| Compound | Space group | Case | Method | Remark | Result | experiment |
|---|---|---|---|---|---|---|
| MnO2 (manganese dioxide) | P42nm | uniaxial strain ε = -0.5% along [110] | r2SCAN | - | volume 9.1 Å³/atom | unstrained MnO2 (P42/mnm): volume = 9.24 Å³/atom (diffraction) |
| CsPbBr2I | P4/mmm | - | PBEsol | - | lowest optical phonon at the zone centre (negative if imaginary) -29.56 cm⁻¹ | - |
| Sn3SiO8 | R-3 | +2% uniaxial strain along [11-20] | MACE-MPA-0 (machine-learned potential) | - | energy relative to the unstrained cell 3.835 meV/atom; uniaxial stress, positive in tension 5.843 GPa | - |
| SiC3O8 | C2 | - | PBEsol | - | hole mass (harmonic mean over directions) 1.788 m_e | - |
| zinc blende SnGe | - | -1.5% biaxial (110) strain at constant perpendicular cell length | PBE | - | density of states within about 0.2 eV of the Fermi level 0.050 states/eV per atom; energy relative to the unstrained cell 4.676 meV/atom; mean in-plane stress, positive in tension -1.757 GPa | - |
| Au3Cd3AlAs | Pmm2 | - | SevenNet-0 (machine-learned potential) | - | lowest optical phonon at the zone centre (negative if imaginary) -29.87 cm⁻¹ | - |
| monoclinic zirconia | P21/c | +2.4% uniaxial deformation along [100], cell otherwise fixed | PBEsol | - | calculated smallest direct gap 3.598 eV | unstrained ZrO2 (monoclinic, P21/c): smallest direct gap = 5.3 eV (electron energy loss spectroscopy) |
| α-LiFeO2-type lithium indium oxide | - | uniaxial strain ε = -1% along [001] | PET-OMAD-S (machine-learned potential) | - | lowest optical phonon at the zone centre (negative if imaginary) 132.9 cm⁻¹ | - |
| Ti2MoN3 | P-3m1 | under an applied pressure of 3 GPa | SevenNet-0 (machine-learned potential) | - | volume 9.7 Å³/atom | - |
| Zr2Nb4C3N3 | P3m1 | at the lattice parameters of Ta2Nb4C3N3 | r2SCAN | - | density of states within about 0.4 eV of the Fermi level 0.277 states/eV per atom | - |
| Sn2ZnO3 | Cmme | - | rev-vdW-DF2 | - | density of states within about 0.4 eV of the Fermi level 0.047 states/eV per atom | - |
| TiSnS4 | P2/m | at the lattice parameters of HfSnS4 | rVV10 | - | lowest optical phonon at the zone centre (negative if imaginary) -120.9 cm⁻¹ | - |
| MnGa4 | Im-3m | - | MS2 | - | volume 17.0 Å³/atom | - |
| Ga4TeSe3 | P3m1 | - | PET-OMat-S+D3(BJ) (machine-learned potential) | - | elastic constant C44 9.59 GPa; Poisson's ratio (Hill average) 0.252 | - |
| Zn3InScO6 | R3m | - | PBE | - | mean electron mass 0.22 m_e | - |
| hexagonal La2O3 | P-3m1 | - | r²SCAN+D3(BJ) | - | mean electron mass 1.32 m_e | - |
| VHfS2Se2 | - | 2D form, uniaxial ε = -1% along the shortest lattice translation | PW91 | doubtful | work function 5.37 eV | - |
| Ge5SSeTe3 | Cm | +3% uniaxial strain along [010] | r2SCAN | - | volume 26.0 Å³/atom | - |
| GeSi2 | Imm2 | - | PBEsol | - | lowest optical phonon at the zone centre (negative if imaginary) 98.15 cm⁻¹ | - |
| Ga2B2N3Sb | Amm2 | on the lattice of Al2B2N3Sb | PBE | - | density of states within about 0.2 eV of the Fermi level 0.227 states/eV per atom | - |
| MnZn | Pm-3m | - | PBEsol | - | volume 12.7 Å³/atom | volume = 14.47 Å³/atom (diffraction) |
| Ru5Pt3 | P-6m2 | +2% biaxial (0001) strain at constant perpendicular cell length | vdW-DF-C09 | - | density of states within about 0.2 eV of the Fermi level 1.193 states/eV per atom | - |
| CdGeO3 (cadmium metagermanate) | R-3c | - | r2SCAN | - | hole mass (harmonic mean over directions) 1.939 m_e | - |
| Ga3P2As | Imm2 | - | PBE+D3(BJ) | - | shear modulus (Hill average) 50.18 GPa; Young's modulus (Hill average) 124.1 GPa; Poisson's ratio (Hill average) 0.237; Vickers hardness (empirical estimate) 7.577 GPa; longitudinal speed of sound in a polycrystal 5.674 km/s | - |